Calculated properties

With rev-vdW-DF2, we obtain for Si3H in P-3m1 (under biaxial strain of +1% in the (0001) plane) an elastic strain energy of 2.036 meV per atom and a mean in-plane stress (negative in compression) of 1.827 GPa.
Calculations on PbAg2GeSe4 in I-4 (+2% strain along the [110] axis, no transverse cell relaxation) with DFT (PBE) (remark: doubtful) yield an average electron effective mass of 0.46 mₑ.
Calculations on InLiTe2 in P3m1 with r2SCAN meta-GGA yield a V/N of 33 Å³/atom.
With DFT (PBEsol), we obtain for a 2D slab of GeBiInTe4 (remark: doubtful) an ionization potential of 5.3 eV.
Calculations on WC-type MoN in P-6m2 with PET-MAD-S 1.6 (machine-learned potential) yield a wavenumber of the lowest-lying optical phonon at the Brillouin zone centre (negative if imaginary) of 301.4 cm-1.
Calculations on Ti2SSe3 in P3m1 with PET-OMat-S (machine-learned potential) (remark: doubtful: it includes the strain energy of another functional's geometry) yield an enthalpy of formation of -1.0 eV atom⁻¹.
Calculations on W2MoO9 in Cmmm with DFT (PBE) yield a V/N of 15 Å³/atom.
Calculations on ordered Mg0.5Zn0.5Te in P3m1 (under biaxial strain of +0.8% in the (0001) plane) with DFT (PBEsol) yield a strain perpendicular to the (0001) plane of -0.554 %.
Calculations on Pb3Si3N8 in R3 with AM05 (remark: doubtful: it includes the strain energy of another functional's geometry) yield an enthalpy of formation of 0.1 eV atom⁻¹.
In the lab, TiN (Fm-3m) shows a volume of 9.49 Å³/atom (diffraction). With DFT (PBE), we obtain for TiN a V/N of 10 Å³/atom.
With PET-MAD-S 1.6 (machine-learned potential), we obtain for ZnCd2Te3 in Imm2 a wavenumber of the lowest-lying optical phonon at the Brillouin zone centre (negative if imaginary) of 36.86 cm-1.
With PET-OMat-S (machine-learned potential), we obtain for ThInTe in P4/nmm a V/N of 30 Å³/atom.
With DFT (PBE), we obtain for MgO in R-3m ((0001) biaxial strain, ε∥ = +1.5%, ε⊥ = 0) an average electron effective mass of 0.38 mₑ.
With HSE06@PBE, we obtain for TaGaK4Cl12 in R-3m a calculated E_gap of 3.0 eV.
Calculations on Ni2PtIrSi4 in Pm (under biaxial strain of +1.2% in the (100) plane) with DFT (PBEsol) yield a cell length a of 5.190 Å, a unit-cell edge length b of 3.490 Å, a cell parameter along the c axis of 5.952 Å, a density of 9.503 g/cm^3, an average nearest-neighbor distance of 2.345 Å and a smallest first-neighbour distance of nickel of 2.287 Å.
With DFT (PBEsol), we obtain for GaAlN2 in R3m a Hill-averaged shear modulus GH of 83.12 GPa, a polycrystalline Young's modulus (Hill) of 211.2 GPa, a C11 of 313.1 GPa, a C12 of 93.56 GPa and a C13 of 37.05 GPa.
Calculations on AlGaNP in P3m1 with DFT (PBE) yield an enthalpy of formation of -0.4 eV atom⁻¹.
Calculations on BiMnS3 in C2/m (+0.75% biaxial strain in the (010) plane) with rev-vdW-DF2 yield a V/N of 22 Å³/atom.
As measured, unstrained NaBr (Fm-3m) has a band gap of 7.1 eV. Calculations on B1 NaBr (+2% [001] uniaxial strain) with GW (G0W0 from PBE) yield a calculated E_gap of 6.4 eV.
With DFT (PBE), we obtain for HfTiO4 in I-4m2 a direction-averaged hole mass mh (harmonic mean) of 2.598 mₑ.
Calculations on ordered AlSe0.75S0.25 in P3m1 (-0.5% [11-20] uniaxial strain) with HSE06 hybrid DFT yield a calculated E_gap of 1.8 eV.
Experiment gives unstrained ZrLi2TeO6 (R3) a band gap of 4.08 eV. With PBE0, we obtain for ZrLi2TeO6 in R3 (under biaxial strain of -0.8% in the (0001) plane) a calculated E_gap of 5.4 eV.
With r²SCAN+rVV10, we obtain for TaTiSiGe in Pmm2 (-1% [010] uniaxial strain) a density of states N(E) averaged over approximately EF ± 0.2 eV of 0.460 states/eV per atom.
With PET-OMat-S (machine-learned potential), we obtain for RuMo3Si8 in Cmmm a wavenumber of the lowest-lying optical phonon at the Brillouin zone centre (negative if imaginary) of 51.26 cm-1.